Calculated properties

BLYP predicts that AgLaPt (P4/nmm, #129) has an electronic DOS in a window of about ±0.2 eV centered on the Fermi energy of 0.453 states/eV per atom.
MS-PBEl predicts that Rb2Li2SeTe (P4mm, #99) has a conduction-band effective mass of 0.29 m₀.
PBEsol gives Sc2SnGeO7 (Cm, #8) a V/N of 13 Å^3/atom.
PBEsol predicts that HgAlSBr (Cm, #8) (remark: without LO-TO splitting) has a highest optical phonon frequency at Γ of 512 cm-1.
PET-OMAD-S (machine-learned potential) predicts that RbZnLuBr6 (P312, #149) has a formation energy per atom of -1.5 eV atom⁻¹.
PBEsol predicts that ScZrRuCu (P4mm) has a stiffness matrix element C33 of 176.7 GPa, a stiffness matrix element C44 of 53.34 GPa, a free-carrier plasma energy averaged over all directions of 4.898 eV, an in-plane Drude plasma frequency of 4.872 eV, an intraband plasma energy for polarisation parallel to the c axis of 4.948 eV and a (ρλ)_avg over directions of 9.381 10⁻¹⁶ Ω m².
EAM (force field) predicts that TiTaAl2 (P2/m, #10) has a V/N of 18 Å^3/atom.
In the lab, unstrained Ag3Sn (Pmmn) shows a volume of 18.49 Å³/atom (diffraction). r²SCAN gives orthorhombic Ag3Sn (ε_[010] = +0.75%, uniaxial) a V/N of 19 Å^3/atom.
PBEsol predicts that LaYTl2Te4 (P2/m, #10) has a V/N of 34 Å^3/atom.
PET-OMat-S (machine-learned potential) gives Ta2NbRuN4 (Pmm2, #25) (remark: without LO-TO splitting) a highest optical phonon frequency at Γ of 635 cm-1.
HSE06 gives ordered Hg0.2Cd0.8Se (I-4, #82) (remark: without LO-TO splitting) a highest optical phonon frequency at Γ of 186 cm-1.
r²SCAN gives ScPtAg (I4mm, #107) a formation energy per atom of -0.8 eV atom⁻¹.